Simulation summary

PBEsol run on monoclinic Ga2AlP2As (Cm, No. 8), uniaxially strained by +1.6% along [100] finished: lowest optical phonon at the zone centre (negative if imaginary) = 64.19 cm⁻¹
r2SCAN+D3(BJ)-ATM run on monoclinic ordered SrZr0.5Ti0.5O3 (C2/m, No. 12), +1.6% (001) biaxial strain finished: static dielectric constant = 101.0
PBEsol run on Mg2Ga3 (R-3m) finished: computed band gap = 0.00 eV
r2SCAN run on tetragonal Sr4PtAu (P4/mmm, No. 123) (remark: doubtful) finished: resistivity times mean free path, ρλ (along c) = 24.54 10⁻¹⁶ Ω m²
SevenNet-0 (machine-learned potential) run on tetragonal BeCdGe2Bi4 (I-4, No. 82) finished: bulk modulus = 36 GPa
TM run on cubic Ba2IrNiO6 (Fm-3m, No. 225) (remark: doubtful: it includes the strain energy of another functional's geometry) finished: formation energy = -1.79 eV/atom
PBEsol run on monoclinic SrAsH (P2_1/m, No. 11), -0.8% (010) biaxial strain finished: computed band gap = 0.28 eV
LDA run on W3Cu (Pm-3n), on the lattice of W3Al finished: density of states within about 0.2 eV of the Fermi level = 0.767 states/eV per atom
DSH run on hexagonal ordered Mg0.5Zn0.5O (P6_3mc, No. 186), pressurized to 3 GPa finished: computed smallest direct gap = 4.936 eV; vs observed: Mg0.5Zn0.5O (alloy, P63mc): band gap = 4.5 eV (film)
MACE-MPA-0 (machine-learned potential) run on Pb4Bi2O (I4/mmm), on the lattice of Ca4Bi2O finished: lowest optical phonon at the zone centre (negative if imaginary) = -150.3 cm⁻¹
r2SCAN run on rhombohedral ordered Sn0.4Si0.2Ge0.4 (R3m, No. 160) finished: density = 5.068 g/cm³, mean distance to the nearest neighbour = 2.521 Å, lattice constant a = 4.237 Å, lattice constant c = 51.94 Å, mean distance from Si to its 4 nearest neighbours = 2.528 Å, mean distance from Ge to its 4 nearest neighbours = 2.581 Å
PBEsol run on tetragonal RhCu2In (P4/mmm, No. 123), uniaxially strained by +1.2% along [001] finished: volume = 14.0 Å³/atom